compound	space group	case	theory	remark	calculated Eg [eV]	measured
forsterite (Mg2SiO4)	Pnma	at 7.5 GPa	HSE06@PBE	-	7.09	Mg2SiO4 (forsterite, Pnma) at ambient pressure: band gap = 8.8 eV
CdSb4Te7	P-3m1	fixed GeSb4Te7 cell	HSE03	-	0.27	-
InS	-	two-dimensional structure, fixed InSe cell	DFT-PBEsol	-	1.21	-
ordered W0.5Mo0.5Te2	Cm	uniaxially strained by +1.6% along [010]	HSE06@PBE	-	1.17	-
CsBaClI2	P4/mmm	-	LAK	-	4.00	-
alpha-GeSe	Pnma	-	GW (G0W0@PBEsol)	-	1.11	band gap = 1.14 eV (orthorhombic, single crystal)
α-Li3Sb	-	-	DFT-HSE06	-	1.03	band gap = 1.0 eV (α, Na3As type, thermal gap, approximate)
Ti5Al2C3	R-3m	-0.5% biaxial strain in the (10-10) plane	DFT-PBEsol	-	0.00	-
ordered Ge0.25Si0.75O2	P2/m	-1% isotropic strain within the (010) plane	DFT-PBEsol	-	4.00	-
Ga2AsN	P-4m2	-	r2SCAN+D3(BJ)	-	0.00	-
zinc-blende AgBr	-	-	PBE0	-	2.66	AgBr (Fm-3m): band gap = 2.69 eV (4.2 K, optical absorption)
Pb2MnHgO4	P4/mmm	at 5 GPa	DFT-HSE06	-	0.55	-
SnSi11	C222	+0.75% isotropic strain within the (001) plane	DFT-PBEsol	-	0.00	-
InTe	R3m	-	HSE06@PBE	-	0.66	InTe (tetragonal TlSe-type, I4/mcm): band gap = 0.4 eV (77 K, scanning tunnelling spectroscopy)
Sc2MoN2O2	P-6m2	-	DFT-HSE06	-	0.00	-
ordered Cd0.5Zn0.5S	P3m1	P3m1 site ordering, fraction of unlike pairs = 12%	HSE06@PBE	-	2.14	-
TiNb	Cmmm	+3% biaxial strain in (010), no Poisson relaxation	DFT-PBE	-	0.00	-
Li2AuAgSn2	P-6m2	-	rSCAN	-	0.00	-
LaScB2S6	R-3	-	SCAN	-	2.30	-
Ga5AlN5P	P3m1	at 16 GPa	DFT (LDA)	-	0.00	-
wurtzite InN	-	-	HSE03	-	0.50	band gap = 0.69 eV (wurtzite, 0 K)
GeS	-	sheet	WC	-	1.29	-
CuIn	P-6m2	-	LAK	-	0.00	-
BiTeCl	P63mc	-	r2SCAN+D3(BJ)	-	1.50	band gap = 0.77 eV (an absorption edge that doping may raise slightly, at 5 K, by infrared transmission, on thin flakes)
MgZn2Se3	P3m1	-	HSE06@PBE	-	2.55	-
BaS2	C2/c	-	GW (G0W0@PBE)	-	3.21	BaS2 (C2/c): band gap = 2.72 eV (nanostructure, diffuse reflectance)
rock-salt CaO	Fm-3m	+1% isotropic strain within the (001) plane	GW (G0W0@PBEsol)	-	5.91	unstrained CaO (NaCl type, Fm-3m): band gap = 7.0 eV (approximate value)
ordered W0.5Mo0.5S2	P-6m2	at 4 GPa	DFT-HSE06	-	1.18	W0.5Mo0.5S2 (alloy, P63/mmc) at ambient pressure: band gap = 1.4 eV (photoluminescence at ambient conditions)
ordered AlSe0.75S0.25	P3m1	-1.5% isotropic strain within the (0001) plane	GW (G0W0@PBE)	-	2.21	-
Ce3HfO8	P4/mmm	-	DFT-HSE06	-	3.37	-
ordered LiTa0.5Nb0.5O3	R-3	+1.2% isotropic strain within the (0001) plane	DFT-PBE	-	2.85	-
Sr2MnO4	I4/mmm	sheared by +3.38% between the [100] and [001] axes	DFT (LDA)	doubtful	0.52	-